Simulation summary

As measured, Cs3NaMo2O8 (P-3m1) has a formation enthalpy of -3000 kJ/mol for Cs3NaMo2O8 (glaserite type, powder, 298.15 K, solution calorimetry in 2 M HNO3).
Q: What does DFT-PBEsol give for Cs3NaMo2O8 in P-3m1?
A: The enthalpy of formation is -2.14 eV per atom.

Q: What does PET-MAD-S 1.6 (machine-learned potential) give for ZnIn₃PSe₄ in P1?
A: The cell volume per atom is 27.1 Å^3/atom.

Task: estimate the DFT (LDA) result for Cs₅AuI₄ in I4/mmm.
Answer: cell volume per atom 50.2 Å^3/atom

Task: estimate the hybrid DFT (HSE06) result for MgSn₂HgTe₄ in P2/m.
Answer: computed energy gap 0.00 eV

Q: What does hybrid DFT (HSE06) give for VRhSb in F-43m?
A: The magnetic moment per atom is 0.53 μ_B/atom.

Task: estimate the PET-OMat-S (machine-learned potential) result for TiRuFeGe in F-43m (remark: without LO-TO splitting).
Answer: highest optical phonon frequency at Γ 261 cm-1

Q: What does hybrid DFT (HSE06) give for HgPb2Sn3Te6 in C2/m?
A: The D(E) averaged from about 0.4 eV below to about 0.4 eV above E_F is 0.231 states/eV per atom.

Q: What does DFT (r2SCAN) give for In₅AlP₄As₂ in P3m1?
A: The cell volume per atom is 25.7 Å^3/atom.

Q: What does AM05+SOC give for Sc2SbTe in P-6m2 (on the lattice of Sc2SbSe)?
A: The D(E) averaged from about 0.2 eV below to about 0.2 eV above E_F is 0.510 states/eV per atom and the ⟨v_F⟩ is 4.361 10⁵ m/s.

Task: estimate the DFT (r2SCAN) result for K₂CaCd₂Te₄ in C2/m.
Answer: cell volume per atom 35.2 Å^3/atom

Q: What does SevenNet-l3i5 (machine-learned potential) give for CaNi₃Al₂ in P6/mmm?
A: The enthalpy of formation is -0.50 eV per atom.

Q: What does DFT (r2SCAN) give for Mg2SbAs3 in C2?
A: The harmonic mean of the directional hole effective masses is 0.350 m_0, the highest Γ-point phonon frequency of the simulation cell is 280.6 cm-1 and the E_mix (ref. MgAs₂ and MgSb₂, both I4122) is 6.194 meV atom⁻¹.